We ran DFT-r2SCAN on Ruddlesden-Popper O4Sr2Ti (space group I4/mmm) and found that its volume is 13.6 Å³ per atom. Experimentally, O4Sr2Ti (I4/mmm) has a volume of 13.58 Å³/atom (diffraction).
When Ca8Cr3RhV4O24 (space group P-1) is calculated with r2SCAN+U, with HSE06's ε∞, the highest vibration at Γ, with the longitudinal shift is 791 cm⁻¹ and the largest principal refractive index is 2.55.
We ran r2SCANh on O6Sr3Te (space group P21/c) and found that its volume is 14.8 Å³ per atom. As measured, O6Sr3Te (P-1) has a volume of 14.36 Å³/atom (296 K, diffraction).
We ran r2SCAN0 on Ca5Hg7O12 (space group C2/c) and found that its volume is 17.1 Å³ per atom.